{"formula": "Cs2Cd2SPo2", "sg": "C2/m", "xc": "DFT-LDA", "mean atomic volume [Å³ per atom]": 36.9}
{"formula": "MgHfNi2", "sg": "Fm-3m", "xc": "SOGGA", "mean atomic volume [Å³ per atom]": 14.3}
{"formula": "NiCoO2", "sg": "R-3m", "case": "+1.2% biaxial strain in the (0001) plane", "xc": "DFT (PBEsol)", "mean atomic volume [Å³ per atom]": 9.5}
{"formula": "C54 TiSi2", "sg": "Fddd", "case": "+1.2% uniaxial strain along [001]", "measured": "unstrained TiSi2 (Fddd): volume 14.14 Å³/atom (diffraction)", "xc": "SCAN+rVV10", "mean atomic volume [Å³ per atom]": 14.1}
{"formula": "Pb2SnSSe2", "sg": "P-3m1", "xc": "DFT-LDA", "mean atomic volume [Å³ per atom]": 25.9}
{"formula": "BaBiBS4", "sg": "C2/m", "measured": "volume 24.76 Å³/atom (293 K, diffraction)", "xc": "DFT (PBEsol)", "mean atomic volume [Å³ per atom]": 23.6}
{"formula": "SrRuIrSe6", "sg": "P312", "xc": "OFR2", "mean atomic volume [Å³ per atom]": 22.9}
{"formula": "HfRuIrIn", "sg": "F-43m", "xc": "r2SCAN meta-GGA", "mean atomic volume [Å³ per atom]": 16.6}
{"formula": "K2LiSb", "sg": "F-43m", "xc": "MACE-MPA-0+D3(BJ) (machine-learned potential)", "mean atomic volume [Å³ per atom]": 27.6}
{"formula": "InAl4Sb3As2", "sg": "I-4m2", "xc": "DFT (PBEsol)", "mean atomic volume [Å³ per atom]": 27.6}
{"formula": "V2Te", "sg": "P4/nmm", "xc": "HSE06+D3(BJ)", "mean atomic volume [Å³ per atom]": 16.4}
{"formula": "ordered Ge0.9Si0.1", "sg": "I-4", "xc": "DFT-LDA", "mean atomic volume [Å³ per atom]": 21.6}
{"formula": "Ca4MgZnO6", "sg": "C2/m", "xc": "r2SCAN meta-GGA", "mean atomic volume [Å³ per atom]": 12.3}
{"formula": "ordered Hf0.5Ti0.5Te2", "sg": "P2/m", "case": "at 6 GPa", "xc": "HSE06+D3(BJ)", "mean atomic volume [Å³ per atom]": 23.6}
{"formula": "Sr2TlTaO6", "sg": "Fm-3m", "xc": "r2SCAN-L", "mean atomic volume [Å³ per atom]": 14.5}
{"formula": "potassium tribromide", "sg": "P-1", "xc": "HSE06 hybrid DFT", "mean atomic volume [Å³ per atom]": 40.7}
{"formula": "In4AsBi3", "sg": "P-43m", "xc": "HSE06 hybrid DFT", "mean atomic volume [Å³ per atom]": 35.7}
{"formula": "K2NiF4-type C2S", "case": "+3% biaxial strain in the (100) plane", "measured": "unstrained Ca2SiO4 (P21/c): volume 12.37 Å³/atom (diffraction)", "xc": "rigid-ion Morse (force field)", "mean atomic volume [Å³ per atom]": 11.3}
{"formula": "HfPd5Zn", "sg": "P4/mmm", "xc": "DFT (PBEsol)", "mean atomic volume [Å³ per atom]": 15.7}
{"formula": "TaIrRhNi", "sg": "Pmmm", "xc": "SevenNet-l3i5 (machine-learned potential)", "mean atomic volume [Å³ per atom]": 14.3}
{"formula": "PbMg3SSe3", "sg": "Pmm2", "xc": "DFT-LDA", "mean atomic volume [Å³ per atom]": 27.3}
{"formula": "AlNbO4", "sg": "Pnc2", "xc": "r2SCAN meta-GGA", "mean atomic volume [Å³ per atom]": 10.1}
{"formula": "CsKLi2O2", "sg": "Cm", "xc": "N12", "mean atomic volume [Å³ per atom]": 18.1}
{"formula": "magnesium metastannate", "sg": "Cmcm", "xc": "rigid-ion Morse (force field)", "mean atomic volume [Å³ per atom]": 11.0}
{"formula": "V3PtN", "sg": "Pm-3m", "xc": "DFT-LDA", "mean atomic volume [Å³ per atom]": 11.5}
{"formula": "HgBiP", "sg": "P3m1", "xc": "DFT-LDA", "mean atomic volume [Å³ per atom]": 23.7}
{"formula": "CaHfPt2", "sg": "P4/mmm", "xc": "AM05", "mean atomic volume [Å³ per atom]": 19.5}
{"formula": "ordered HfS1.25Se0.75", "sg": "Pm", "xc": "BEEF-vdW", "mean atomic volume [Å³ per atom]": 25.5}
{"formula": "WPd2", "sg": "Immm", "xc": "optB88-vdW", "mean atomic volume [Å³ per atom]": 15.2}
{"formula": "Au", "sg": "Fm-3m", "measured": "volume 16.88 Å³/atom (293 K, diffraction)", "xc": "DFT (PBEsol)", "mean atomic volume [Å³ per atom]": 17.0}
{"formula": "Mg2ScPd3", "sg": "P4/mmm", "case": "+3% uniaxial strain along [110]", "xc": "r2SCAN meta-GGA", "mean atomic volume [Å³ per atom]": 16.6}
{"formula": "Hf4GaPC2", "sg": "P-6m2", "xc": "r2SCAN+SOC", "mean atomic volume [Å³ per atom]": 15.7}